* K3Cu4F13 in I4/mmm: DFT-r2SCAN volume 12 Å³ per atom
* monoclinic CsCrCl3 in C2/c: DFT-PBE calculated band gap 0.8 eV
* monoclinic V2O3H(OH)2 in C2/m: DFT-r2SCAN density 3.64 g/cm³, energy above competing phases 30 meV/atom, cohesive energy 4.97 eV/atom, states at Fermi level 0.28 per eV per atom [measured: density = 3.53 g/cm³ (haggite)]
* Ti2CdC MAX phase: DFT-r2SCAN volume 15 Å³ per atom
* B2 CsI: DFT-PBE volume 51 Å³ per atom [measured: volume = 47.62 Å³/atom (diffraction)]
* monoclinic AgMnF4 in C2/m: r2SCAN+U+rVV10 formation energy -2.2 eV per atom
* tetragonal Bi2PtI2 in I4/m: r2SCAN+rVV10 formation energy -0.1 eV per atom
* monoclinic NaFe2O2N in P21: DFT-HSE06 volume 13 Å³ per atom
* trigonal Ni2Be3Si in P-3m1: DFT-PBE volume 9 Å³ per atom
* orthorhombic LiCrSe2 in Cmmm: DFT-r2SCAN net magnetic moment 0.8 μB per atom
* tetragonal LaPtBe in I41md: DFT-r2SCAN volume 20 Å³ per atom
* orthorhombic CaMnP2 in Amm2: DFT-r2SCAN largest atomic moment 3.58 μB, magnetisation 0.00 T, lead of parallel spins over the best other order -498 meV per magnetic atom
* Bi2Si2O7 in P-1: DFT-PBE net magnetic moment 0.0 μB per atom
* BaPtS in Pnma: DFT-PBE net magnetic moment 0.0 μB per atom
* monoclinic NiMnO(AsO4) in C2/c: a test of r2SCAN+U's magnetic order (no splitting calculated) mean altermagnetic splitting in HSE06 0.000 eV
* hexagonal CoSe in P63mc: r2SCAN+rVV10 net magnetic moment 0.0 μB per atom
* tetragonal Pt2CuAl in P4/mmm: DFT-r2SCAN bulk modulus 218 GPa
* tetragonal CsTl4F5 in I4/mmm: DFT-r2SCAN volume 23 Å³ per atom
* orthorhombic SrCaPb in Pnma: DFT-r2SCAN density 5.21 g/cm³, energy above competing phases -34 meV/atom, cohesive energy 3.00 eV/atom
* LuZnGe in P63/mmc: DFT-r2SCAN density 9.13 g/cm³, energy above competing phases -45 meV/atom, cohesive energy 3.89 eV/atom, states at Fermi level 0.14 per eV per atom
* LiAlSiS4 in I-4: DFT-HSE06 calculated band gap 4.5 eV
* LiMg2AgC6 in Cm: DFT-r2SCAN density 2.52 g/cm³, energy above competing phases 433 meV/atom, cohesive energy 5.00 eV/atom
* monoclinic Sr2InReO6 in P21/c: DFT-r2SCAN volume 13 Å³ per atom
* Zn2Mo3O8 in R-3m: r2SCAN+U largest atomic moment 1.12 μB, magnetisation 0.00 T